compound; space group; case; measured; method; remark; result
BiSbTe₃; -; neutral antisite Sb on the Te sublattice (next to 4 Bi and 2 Sb) in a sheet, 20-atom supercell; -; DFT-PBE; doubtful; "net spin moment of the cell 0.322 μB; largest spin moment on one atom 0.046 μB"
Ge₂InSbTe₅; P3m1; -; -; DFT (LDA); -; density of states within about 0.4 eV of the Fermi level 0.317 states/eV per atom
HfSn₂GeO₈; P2/m; -; -; SevenNet-l3i5 (machine-learned potential); -; "shear modulus (Hill average) 92.20 GPa; Young's modulus (Hill average) 237.9 GPa; Poisson's ratio (Hill average) 0.290; longitudinal speed of sound in a polycrystal 6.605 km/s; transverse speed of sound in a polycrystal 3.591 km/s; elastic Debye temperature 522.0 K"
rubidium lithium fluoride RbLiF₂; C2/c; -; volume 15.92 Å³/atom (diffraction); DFT-PBEsol; -; volume 16 Å³ per atom
intermetallic BaAl₄; I4/mmm; (100) slab, slab thickness = 13.6 Å; -; DFT-PBEsol; -; density of states within about 0.2 eV of the Fermi level 0.365 states/eV per atom
LaYTaNbO₈; C2; -; -; DFT-PBEsol; -; formation energy -3.3 eV per atom
cesium vanadium bromide CsVBr₃; P6₃/mmc; neutral missing vanadium atom, 30 atoms per supercell, pure elements as reference; -; r²SCAN+D3(BJ); "not the ground state; doubtful: it includes the strain energy of another functional's geometry"; formation energy 1.5 eV
silver indium gallium selenide Ag₂InGaSe₄; I4̄; -; -; DFT-PBEsol; doubtful: it includes the strain energy of another functional's geometry; energy of mixing from AgGaSe2 and AgInSe2 in the I-42d structure 0.927 meV/atom
InN (indium nitride); -; (101̄0) slab, slab thickness = 12.2 Å; InN (P63mc): electron affinity 5.8 eV (approximate); DFT-PBEsol; -; electron affinity 5.0 eV
rock-salt lithium bromide; -; (001) slab, slab thickness = 16.2 Å; -; DFT-PBEsol; -; "mean distance to the nearest neighbour 2.645 Å; distance between the film's outermost nuclei 13.66 Å; shortest distance between two atoms 2.569 Å"
InS (indium monosulfide); C2/m; isolated sheet, N = 2 layers; bulk InS (Pnnm): smallest direct gap 2.45 eV (single crystal, 290 K, electroreflectance); HSE06@PBE; -; calculated smallest direct gap 2.755 eV
CaFe₂PAs; I4mm; -; -; DFT-PBEsol; doubtful: it includes the strain energy of another functional's geometry; formation energy -0.8 eV per atom
Na₂TaSbO₆; P2₁/c; -; -; SevenNet-0 (machine-learned potential); -; formation energy -2.1 eV per atom
In4AlP2As3; C2; (100) surface, 14.0 Å film; -; DFT-PBEsol; -; ionization energy 4.4 eV
Rb2KAsClF5; I4mm; -; -; DFT (r2SCAN); -; volume 26 Å³ per atom
2H-WS2; P63/mmc; -; band gap 1.35 eV (2H); GFN1-xTB (tight binding); doubtful: it relaxed to a cell whose proportions differ from the given one's by over 8%; "calculated widest gap near the Fermi level 1.862 eV; calculated gap between filled and empty levels 1.862 eV"
Ge₃Si; P6₃mc; Ga substituting for Ge (next to 4 Ge), substituted fraction x = 1/24; -; WC; doubtful: it includes the strain energy of another functional's geometry; substitution energy 0.1 eV
GeSi₃; P3m1; (112̄0) slab, 7.7 Å slab, dangling bonds saturated with H; -; GLLB-SC; -; calculated band gap 2.7 eV
indium gallium sulfide In₂GaS₄; P3m1; -; -; r²SCAN+D4; doubtful: it includes the strain energy of another functional's geometry; formation energy -0.7 eV per atom
HfPt3S3Te3Se2; -; sheet; -; DFT-PBEsol; -; "mean distance to the nearest neighbour 2.487 Å; height between the outermost atoms 3.384 Å; lattice constant a 3.700 Å; lattice constant b 12.61 Å; mean distance from Se to its 3 nearest neighbours 2.567 Å; mean distance from Te to its 3 nearest neighbours 2.692 Å"
cubic barium fluoride; Fm3̄m; (111) slab, slab thickness = 7.2 Å; bulk BaF2 (fluorite, Fm-3m): smallest direct gap 11.0 eV (single crystal, Γ15-Γ1 interband transition, above exciton peak, reflection spectra); DFT-PBE; -; calculated smallest direct gap 6.079 eV
NbMoTa2S8; Pmmm; -; -; SevenNet-l3i5 (machine-learned potential); -; volume 20 Å³ per atom
WSSe; Imm2; sheet, 2 layers; -; PBE+D3(BJ); -; electron affinity 3.8 eV
InGa2AlO6; R3; Mg substituting for Al, 1 in 4; -; DFT-PBE; -; "lattice constant a 5.160 Å; lattice constant c 13.79 Å; mean distance from the doped site to its 6 nearest neighbours 2.098 Å; change in volume per atom 1.658 %"
lanthanum yttrium chloride LaYCl₆; P6̄; -; -; DFT (r2SCAN); -; formation energy -2.7 eV per atom
indium aluminum carbide InAl₃C₃; P6̄m2; -; -; MS2; doubtful: it includes the strain energy of another functional's geometry; formation energy 0.3 eV per atom
Sn₃SeTe₂; C2/m; -; -; DFT-PBEsol; -; formation energy -0.3 eV per atom
aluminum indium gallium telluride AlIn₂GaTe₄; I222; -; -; AM05; doubtful: the cell and its end members may not have kept one structure; energy of mixing from In3GaTe4 and Al3GaTe4 in the I-42m structure 61.36 meV/atom
Al₈C₃Si₃; P1; neutral interstitial Si, 28-atom supercell; -; rev-vdW-DF2; -; density of states within about 0.4 eV of the Fermi level 0.243 states/eV per atom
MoP₂ (molybdenum diphosphide); Cmc2₁; (010) slab, slab thickness = 22.3 Å; -; DFT (LDA); -; work function 5.0 eV
AlIn5WO12; P1; -; -; DFT-PBEsol; -; calculated band gap 1.9 eV
MgZnSi2O6; R3; Sb substituting for Si (site 1 of 2), 1 in 8; -; MACE-MPA-0 (machine-learned potential); -; substitution energy 5.5 eV